DFT results

La2BaSe4 in No. 12
functional: HSEsol
volume: 36.0 Å³ per atom

Si2O5H2 in No. 5
functional: r2SCAN+rVV10
volume: 11.5 Å³ per atom

Ta4C3Sb2 in No. 164, spin-unpolarized
functional: r2SCAN+rVV10
volume: 15.6 Å³ per atom

NiTmGe2 in No. 71
functional: PBE
volume: 17.4 Å³ per atom

PbNaIF2 in No. 63
functional: HSE06+D3
volume: 21.4 Å³ per atom

Sr3Sn5 in P-62m
functional: r²SCAN
volume: 32.7 Å³ per atom
measured: Sr3Sn5 (Cmcm): volume 30.90 Å³/atom (diffraction)

Be4CuFe in No. 216
functional: r²SCAN
volume: 8.9 Å³ per atom

FeTl2Se2 in No. 12
functional: r²SCAN
volume: 29.1 Å³ per atom

IrTi in No. 123
functional: r²SCAN
volume: 14.9 Å³ per atom
measured: volume 15.21 Å³/atom (diffraction)

FeCsSiO4 in No. 173
functional: PBE
volume: 17.8 Å³ per atom

Li5Ba3Ga in P-62m
functional: r2SCAN+rVV10
volume: 34.4 Å³ per atom

LaFeAs2 in P4/nmm
functional: r²SCAN
volume: 21.0 Å³ per atom

SbAsP2Se6 in No. 1, spin-unpolarized
functional: vdW-DF-cx
volume: 24.9 Å³ per atom

InZn2Ir2 in No. 139
functional: r²SCAN
volume: 14.8 Å³ per atom

NiScAs in No. 216
functional: PBE
volume: 16.6 Å³ per atom

Pt2COCl4 in No. 2
functional: r2SCAN+D4
volume: 22.3 Å³ per atom

trivanadium heptoxide (V3O7) in No. 176
functional: r²SCAN
volume: 15.4 Å³ per atom

Zn4LiAs3 in No. 166
functional: PBE
volume: 19.6 Å³ per atom

Fe8As in No. 148
functional: r²SCAN
volume: 12.0 Å³ per atom

sulfur tetrabromide (SBr4) in No. 215
functional: r2SCAN+D4
volume: 34.5 Å³ per atom

SnPbF8 in No. 119
functional: r2SCAN+rVV10
volume: 12.2 Å³ per atom

BaZnPF in P4/nmm
functional: r²SCAN
volume: 20.4 Å³ per atom
measured: volume 20.42 Å³/atom (293 K, diffraction)

GaFeMn2Lu2Si4 in No. 128
functional: r²SCAN
volume: 15.0 Å³ per atom

Ba3VO6B in No. 14
functional: r2SCAN+U
volume: 16.4 Å³ per atom